DFT results

tetragonal In2AlP3 (I-4m2), on the lattice of In2AlAs3 by HSE06@PBE -> theoretical band gap 1.35 eV
orthorhombic ordered W0.75Mo0.25S2 (Imm2), +2% biaxial strain in the (010) plane, other dimensions held by PBE -> theoretical band gap 0.69 eV [measured: W0.75Mo0.25S2 (alloy, P63/mmc): band gap = 2.27 eV (1 layer, 300 K, scanning tunnelling spectroscopy)]
In5P3As2 (R3m) by LDA (remark: doubtful: the gap is so narrow that the bands may be crossed or inverted) -> theoretical band gap 0.10 eV [measured: In5P3As2 (alloy, F-43m): band gap = 0.93 eV (film, 4 K, photoluminescence)]
AgIn (P4/mmm), +2.4% biaxial strain in the (001) plane by revPBE+D3(BJ) -> theoretical band gap 0.00 eV
CrBr3, 2D slab, +0.5% biaxial strain in its plane by PBE -> theoretical band gap 1.53 eV
rhombohedral PbAl2ZrO6 (R32), on the lattice of BaAl2ZrO6 by LDA -> theoretical band gap 2.15 eV
Hf2N2O (C2/c), -3% biaxial strain in the (001) plane by HSE06 -> theoretical band gap 3.22 eV
trigonal Ga2AlSbAs2 (P3m1) by PW91 -> theoretical band gap 0.00 eV